{"formula": "Ni₂FeMn", "sg": "No. 123", "case": "-3% isotropic strain within the (001) plane", "xc": "MEAM (force field)", "energy difference ΔE with respect to the unstrained lattice [meV per atom]": 14.98, "average in-plane normal stress (+ tensile, − compressive) [GPa]": -7.083}
{"formula": "V₂RbCsF₁₀", "sg": "No. 26", "xc": "r2SCAN meta-GGA", "calculated E_CBM − E_VBM over the mesh k-points only (may exceed the true Eg, taken as 0 if below 0.1 eV) [eV]": 0.98}
{"formula": "2H-AgInO2", "sg": "P63/mmc", "case": "-3% biaxial strain in the (0001) plane, other dimensions held", "xc": "DFT (PBE)", "energy difference ΔE with respect to the unstrained lattice [meV per atom]": 21.25, "average in-plane normal stress (+ tensile, − compressive) [GPa]": -7.573}
{"formula": "V₂TaCN₂", "sg": "No. 156", "xc": "MACE-MPA-0 (machine-learned potential)", "softest optical mode frequency at q = 0 (negative if unstable) [cm-1]": 105.3}
{"formula": "Cu2TiO4", "sg": "Fd-3m", "case": "at 10 GPa", "xc": "r2SCAN meta-GGA", "total magnetic moment per atom [μB/atom]": 0.3}
{"formula": "MoSnNa₂O₆", "sg": "No. 148", "xc": "DFT (PBEsol)", "me* [m_0]": 0.77}
{"formula": "Nb₃HfO₈", "sg": "No. 71", "case": "+1.2% isotropic strain within the (010) plane", "xc": "r2SCAN meta-GGA", "near-Fermi-level density of states (DOS, window half-width ≈ 0.4 eV) [states/eV per atom]": 0.432, "energy difference ΔE with respect to the unstrained lattice [meV per atom]": 5.569, "average in-plane normal stress (+ tensile, − compressive) [GPa]": 6.330}
{"formula": "ordered In₀.₇₅Ga₀.₂₅Se", "sg": "No. 156", "case": "[1-100] axis strained uniaxially by -1.5%", "xc": "PBE+D3(BJ)", "cell parameter a [Å]": 3.922, "lattice parameter c [Å]": 16.65, "crystal density [g/cm³]": 5.413, "average nearest-neighbour interatomic distance [Å]": 2.607, "minimum first-shell coordination distance d_min of In [Å]": 2.625, "maximum distance from In to its first-shell neighbors [Å]": 2.789}
{"formula": "Co3Pd2", "sg": "I4/mmm", "case": "spins alternating (100) planes", "xc": "DFT-LDA", "remark": "doubtful: it includes the strain energy of another functional's geometry", "energy relative to the ferromagnetically initialized state [meV per Co atom]": 134.7}
{"formula": "Pt₅W₂Ta₃", "sg": "No. 123", "case": "-1.5% isotropic strain within the (001) plane", "xc": "DFT (PBEsol)", "near-Fermi-level density of states (DOS, window half-width ≈ 0.2 eV) [states/eV per atom]": 0.684, "energy difference ΔE with respect to the unstrained lattice [meV per atom]": 11.44, "average in-plane normal stress (+ tensile, − compressive) [GPa]": -7.452}
{"formula": "NiPtGeSi", "sg": "No. 31", "case": "[001] axis strained uniaxially by +1.6%", "xc": "DFT (PBE)", "near-Fermi-level density of states (DOS, window half-width ≈ 0.2 eV) [states/eV per atom]": 0.276}
{"formula": "OsTl₂Cl₃Br₃", "sg": "No. 42", "case": "+1.2% isotropic strain within the (001) plane", "xc": "DFT (PBEsol)", "maximum distance from Os to its first-shell neighbors [Å]": 2.468, "strain perpendicular to the (001) plane [%]": -1.384}
{"formula": "hexagonal Na3Sb", "sg": "P63/mmc", "case": "-0.8% biaxial strain in the (0001) plane", "xc": "DFT (PBE)", "energy difference ΔE with respect to the unstrained lattice [meV per atom]": 0.693, "average in-plane normal stress (+ tensile, − compressive) [GPa]": -0.470}
{"formula": "Cd₂PbS₃", "sg": "No. 9", "case": "[010] axis strained uniaxially by -1.2%", "xc": "r2SCAN+rVV10", "calculated lowest direct bandgap [eV]": 2.325}
{"formula": "InS", "sg": "No. 62", "xc": "DFT (PBEsol)", "calculated VBM–CBM gap [eV]": 0.0, "measured": "InS (orthorhombic, Pnnm): band gap 1.9 eV"}
{"formula": "ZrHf₂SiO₈", "sg": "No. 25", "xc": "DFT (PBEsol)", "crystal density [g/cm³]": 7.962, "average nearest-neighbour interatomic distance [Å]": 1.985, "cell parameter a [Å]": 3.453, "lattice parameter b [Å]": 3.485, "lattice parameter c [Å]": 10.47, "⟨d⟩ from the Si site to its 4 NNs [Å]": 1.912}
{"formula": "MgGeO₃ ilmenite", "xc": "DFT (PBE)", "crystal density [g/cm³]": 4.777, "average nearest-neighbour interatomic distance [Å]": 1.920, "cell parameter a [Å]": 5.010, "lattice parameter c [Å]": 13.91, "⟨d⟩ from the Ge site to its 6 NNs [Å]": 1.935, "measured": "density 4.97 g/cm³ (ilmenite), a = 4.937, c = 13.741 Å (298 K, X-ray powder diffraction)"}
{"formula": "Pb2TeS", "sg": "Fmmm", "case": "at 4 GPa", "xc": "PET-OMat-S (machine-learned potential)", "cell volume per atom [Å3/atom]": 27}
{"formula": "Al₂InAs₃", "sg": "No. 36", "xc": "DFT (PBE)", "crystal density [g/cm³]": 4.303, "average nearest-neighbour interatomic distance [Å]": 2.510, "cell parameter a [Å]": 12.43, "lattice parameter b [Å]": 7.179, "lattice parameter c [Å]": 6.809, "average distance from the As site to its first coordination shell [Å]": 2.483}
{"formula": "MnCdO₂", "sg": "No. 166", "case": "+2.25% isotropic strain within the (0001) plane", "xc": "revPBE", "remark": "not the ground state; doubtful", "near-Fermi-level density of states (DOS, window half-width ≈ 0.2 eV) [states/eV per atom]": 0.134, "spin polarization near the Fermi level [%]": 85.18}
{"formula": "PbCdTe2", "sg": "R-3m", "case": "+2.4% uniaxial strain along [0001]", "xc": "DFT-LDA", "near-Fermi-level density of states (DOS, window half-width ≈ 0.2 eV) [states/eV per atom]": 0.158, "mean Fermi speed [10⁵ m/s]": 5.257, "energy difference ΔE with respect to the unstrained lattice [meV per atom]": 2.311, "longitudinal stress in uniaxial tension (+) or compression (−) [GPa]": 1.084}
{"formula": "VSi₅C₆", "sg": "No. 115", "case": "[001] axis strained uniaxially by +2.25%", "xc": "GFN1-xTB (tight binding)", "cell volume per atom [Å3/atom]": 11}
{"formula": "wurtzite GaN", "sg": "P63mc", "case": "-0.5% uniaxial strain along [0001]", "xc": "r2SCAN meta-GGA", "energy difference ΔE with respect to the unstrained lattice [meV per atom]": 0.341, "longitudinal stress in uniaxial tension (+) or compression (−) [GPa]": -1.697}
{"formula": "Ni2CuSn", "sg": "Fm-3m", "xc": "DFT (PBE)", "near-Fermi-level density of states (DOS, window half-width ≈ 0.2 eV) [states/eV per atom]": 0.538, "mean Fermi speed [10⁵ m/s]": 6.244}